Calculated properties

MgLaY [I4mm]; HSE12; density of states within about 0.4 eV of the Fermi level: 0.912 states/eV per atom
Sc2In2GaN5 [R3m]; HSE06; calculated band gap: 2.92 eV
TiAg3S4 [P-43m]; HSE06; density of states within about 0.2 eV of the Fermi level: 0.443 states/eV per atom
K2Cd2OSe2 [C2/m], biaxially strained by -1.5% in the (010) plane; r²SCAN; volume: 24.8 Å³/atom
Rh4As4Se3S [R3]; PET-OMAD-S+D3(BJ) (machine-learned potential); shear modulus (Hill average): 83.48 GPa; Young's modulus (Hill average): 211.4 GPa; highest zone-centre vibration of the computed cell: 347.2 cm⁻¹; energy of mixing from RhAsS and RhAsSe in the P213 structure: 8.072 meV/atom; Poisson's ratio (Hill average): 0.266; longitudinal speed of sound in a polycrystal: 5.638 km/s
FeIr2Al3 [P4/mmm]; HSE06; density of states within about 0.2 eV of the Fermi level: 0.169 states/eV per atom; largest spin moment on one atom: 0.139 μB
CsOsF6 [R-3], +3% uniaxial strain along [1-100], other dimensions held; r2SCAN0; net magnetic moment: 0.38 μB/atom
TiCuGaAl [Pmmm]; r²SCAN; lowest optical phonon at the zone centre (negative if imaginary): 138.8 cm⁻¹; electron-phonon coupling constant λ: 0.204; electrons' mean free path at 300 K: 12.52 nm
Ba2CaSrNb2O9 [P-3m1]; r²SCAN; mean electron effective mass: 0.92 m_e
Ba4Hg2BiAsSb2 [Pm]; HSE06; elastic Debye temperature: 135.0 K
In6P3NSb2 [P3m1]; PBEsol; lowest optical phonon at the zone centre (negative if imaginary): 23.33 cm⁻¹
ordered CaGa1.5Al0.5 [Cm]; PET-OMAD-S (machine-learned potential); formation energy: -0.50 eV/atom
Cs3RbPd2Te4 [C2], at 1 GPa; r²SCAN; lowest optical phonon at the zone centre (negative if imaginary): 36.39 cm⁻¹
VGaF6 [R-3], biaxially strained by +0.75% in the (0001) plane; HSE06; net magnetic moment: 0.25 μB/atom
ordered Cd0.6Zn0.4Te [R3m], +1.5% [11-20] uniaxial strain; HSE06; calculated smallest direct gap: 1.538 eV; energy relative to the unstrained cell: 1.065 meV/atom; uniaxial stress, positive in tension: 0.692 GPa; vs measured: Cd0.6Zn0.4Te (alloy, F-43m): band gap = 1.84 eV (film, 4.5 K, exciton photoluminescence plus binding energy)
RhPt [P4/mmm]; rVV10; calculated band gap: 0.00 eV
Al3NAs2 [I-4m2], biaxially strained by +3% in the (001) plane; revM11; calculated smallest direct gap: 6.074 eV
CaIn2Te4 [I-4]; PBEsol; density: 5.326 g/cm³; mean distance to the nearest neighbour: 2.843 Å; lattice constant a: 7.287 Å; lattice constant c: 9.162 Å; mean distance from the Ca site to its 4 nearest neighbours: 3.187 Å
Ti2ZrAl6 [P6/mmm]; revTPSS; density of states within about 0.2 eV of the Fermi level: 0.747 states/eV per atom
ordered Hg0.5Cd0.5Te [P3m1], in the PbCdTe2 lattice; HSE06; calculated band gap: 0.24 eV
MoAu2Cu [P4/mmm]; HSE06 (remark: doubtful); mean Fermi velocity: 6.124 10⁵ m/s
In2Al4N5P [P3m1]; LDA; density of states within about 0.4 eV of the Fermi level: 0.058 states/eV per atom
cubic zinc monoselenide, shear strain of +5.4% between the [110] and [001] directions; HSE06; calculated smallest direct gap: 2.242 eV; vs measured: unstrained ZnSe (F-43m): band gap = 2.58 eV (298 K)
Zr6Ga2FeN3 [C2/m]; r2SCAN+rVV10; formation energy: -1.16 eV/atom